| compound | space group | functional | result | lab value |
|---|---|---|---|---|
| Mg5CrAs4 | P21/m | r2SCAN+rVV10 | density 3.81 g/cm³; energy above competing phases 87 meV/atom; cohesive energy 3.12 eV/atom; states at Fermi level 0.15 per eV per atom | - |
| tungstenite (WS<sub>2</sub>) | P6<sub>3</sub>/mmc, no. 194 | r2SCAN+D4 | density 7.53 g/cm³; energy above competing phases -921 meV/atom | density = 7.5 g/cm³ (C7) |
| orthorhombic MnFeP | Pnma | r2SCAN | largest atomic moment 3.34 μB; magnetisation 1.34 T; size of the spin polarisation at Fermi level 15 %; lead of parallel spins over the best other order 14 meV per magnetic atom | ordered moment = 2.6 μB (for Mn) |
| Sm<sub>2</sub>MoMn<sub>3</sub>Ge<sub>4</sub> | C222, no. 21 | r2SCAN | bulk modulus 96 GPa | - |